{"formula": "cubic perovskite TiCdO3", "sg": "Pm-3m, No. 221", "case": "keeping the EuTiO3 lattice", "xc": "GGA-PBE", "computed energy band gap [eV]": 0.00, "expt.": "unstrained TiCdO3 (Pnma): band gap 2.8 eV (powder, diffuse reflectance)"}
{"formula": "ordered LiTa0.5Nb0.5O3", "sg": "R3, No. 146", "case": "(0001) in-plane biaxial strain of +2.4%, no out-of-plane cell relaxation", "xc": "AM05", "average electron effective mass [m0]": 1.14}
{"formula": "ordered Mg0.5Zn0.5O", "sg": "Cm, No. 8", "case": "+1.5% strain applied along the [001] axis", "xc": "SevenNet-0 (machine-learned potential)", "volume per atom [Å³ per atom]": 12.4}
{"formula": "Ge2SnSe2Te", "sg": "Imm2, No. 44", "xc": "GGA-PBEsol", "maximum distance from Te to its first-shell neighbors [Å]": 3.244}
{"formula": "cubic perovskite NbSrO3", "case": "under biaxial strain of +0.75% in the (110) plane", "xc": "GGA-PBE", "computed energy band gap [eV]": 0.00}
{"formula": "BiInNi6", "sg": "Pmm2, No. 25", "xc": "GGA-PBE", "volume per atom [Å³ per atom]": 13.6}
{"formula": "BiInAu4", "sg": "R3, No. 146", "case": "under biaxial strain of -4.5% in the (0001) plane", "xc": "PET-OMat-S+D3(BJ) (machine-learned potential)", "strain energy Es [meV atom⁻¹]": 36.63, "⟨σ∥⟩ (tension positive) [GPa]": -6.605}
{"formula": "Co2Ru", "sg": "Amm2, No. 38", "xc": "PET-OMat-S (machine-learned potential)", "volume per atom [Å³ per atom]": 11.8}
{"formula": "AlCo3B2", "sg": "P6422, No. 181", "xc": "GGA-PBE", "largest single-site spin moment (m_max) [μ_B]": 0.330}
{"formula": "La3Si2", "sg": "P4/mbm", "xc": "GGA-PBEsol", "DOS within ~0.2 eV of EF [states/eV per atom]": 1.150}
{"formula": "WTiCs2Br6", "sg": "P-3m1, No. 164", "xc": "PET-MAD-S 1.6 (machine-learned potential)", "remark": "without LO-TO splitting", "top zone-centre optical mode [cm-1]": 225}
{"formula": "NiPtFe2", "sg": "I4/mmm, No. 139", "xc": "GGA-PBEsol", "density ρ [g/cm^3]": 12.51, "avg. NN distance rNN [Å]": 2.568, "lattice parameter a [Å]": 3.632, "cell length c [Å]": 7.353, "average Ni-site bond length (12 nearest neighbors) [Å]": 2.579}
{"formula": "Bi2Cs3", "sg": "C2/c, No. 15", "xc": "GGA-PBEsol", "volume per atom [Å³ per atom]": 49.6, "expt.": "volume 50.91 Å³/atom (293 K, diffraction)"}
{"formula": "ordered Cs0.5Rb0.5GeCl3", "sg": "P4/mmm, No. 123", "xc": "r²SCAN", "remark": "doubtful: it includes the strain energy of another functional's geometry", "ΔEf [eV/atom]": -1.48}
{"formula": "wurtzite ZnSe", "sg": "P63mc, No. 186", "case": "under 2 GPa pressure", "xc": "HSE06@PBE", "computed energy band gap [eV]": 2.48, "expt.": "ZnSe (wurtzite, P63mc) at ambient pressure: band gap 2.8 eV (300 K, direct)"}
{"formula": "ZrHfPtSe6", "sg": "R3", "xc": "rev-vdW-DF2", "volume per atom [Å³ per atom]": 24.0}
{"formula": "ZrHf2Sr3O9", "sg": "P4/mmm, No. 123", "case": "under biaxial strain of +3% in the (001) plane", "xc": "r²SCAN", "strain energy Es [meV atom⁻¹]": 28.57, "⟨σ∥⟩ (tension positive) [GPa]": 10.45}
{"formula": "C", "sg": "R-3m", "case": "+2.4% biaxial strain in the (0001) plane", "xc": "vdW-DF2", "computed energy band gap [eV]": 0.00, "expt.": "unstrained C (phase not stated): band gap 5.47 eV (300 K)"}
{"formula": "YAgTe2", "sg": "P4/mmm, No. 123", "case": "under 1 GPa pressure", "xc": "optB86b-vdW", "DOS within ~0.2 eV of EF [states/eV per atom]": 0.302, "mean magnitude of the group velocity on the Fermi surface [10⁵ m/s]": 5.059}
{"formula": "ZrSi2O6", "sg": "C222, No. 21", "case": "under biaxial strain of +1.2% in the (001) plane", "xc": "GGA-PBEsol", "strain energy Es [meV atom⁻¹]": 1.434, "⟨σ∥⟩ (tension positive) [GPa]": 1.164}
{"formula": "YAgO2", "sg": "P63/mmc, No. 194", "case": "under biaxial strain of -1.5% in the (11-20) plane", "xc": "PET-OMAD-S (machine-learned potential)", "strain energy Es [meV atom⁻¹]": 5.848, "⟨σ∥⟩ (tension positive) [GPa]": -3.823}
{"formula": "Ti2Si3C5", "sg": "P3m1", "case": "+1.6% uniaxial strain along [1-100]", "xc": "HSE03", "computed direct band gap [eV]": 1.654}
{"formula": "HfSSe", "sg": "P3m1, No. 156", "xc": "DFT-LDA", "bulk modulus K [GPa]": 39}
{"formula": "NbO2", "sg": "C2/m, No. 12", "xc": "GGA-PBEsol", "volume per atom [Å³ per atom]": 13.3, "expt.": "NbO2 (I41/a): volume 11.71 Å³/atom (diffraction)"}
{"formula": "Hf3TiN4", "sg": "R-3m", "xc": "rVV10", "remark": "doubtful: it includes the strain energy of another functional's geometry", "ΔEf [eV/atom]": -1.76}
{"formula": "Hf5TaC4", "sg": "P3m1", "xc": "PET-OMat-S (machine-learned potential)", "volume per atom [Å³ per atom]": 15.0}
{"formula": "Mg2PtO4", "sg": "Imma", "xc": "PET-MAD-S 1.6 (machine-learned potential)", "volume per atom [Å³ per atom]": 11.1}
{"formula": "Ti2NiFeO6", "sg": "R3, No. 146", "case": "under biaxial strain of -1% in the (0001) plane", "xc": "GGA-PBE", "magnetic moment per atom [μB/atom]": 0.60}
{"formula": "Ni2FeO4", "sg": "Fd-3m, No. 227", "case": "under biaxial strain of -2.25% in the (001) plane", "xc": "GGA-PBEsol", "remark": "doubtful", "volume per atom [Å³ per atom]": 9.0}
{"formula": "NiNbSi", "sg": "P42/mmc, No. 131", "xc": "SevenNet-0 (machine-learned potential)", "energy relative to the ordered F-43m structure [meV atom⁻¹]": 172.5}
{"formula": "CoRuMoNb", "sg": "Pmmm, No. 47", "xc": "r²SCAN", "DOS within ~0.2 eV of EF [states/eV per atom]": 1.004, "mean magnitude of the group velocity on the Fermi surface [10⁵ m/s]": 4.717}
{"formula": "ordered GeTe0.5Se0.5", "sg": "Pmc21, No. 26", "case": "-3.6% strain applied along the [100] axis", "xc": "rev-vdW-DF2", "remark": "doubtful", "strain energy Es [meV atom⁻¹]": 4.753}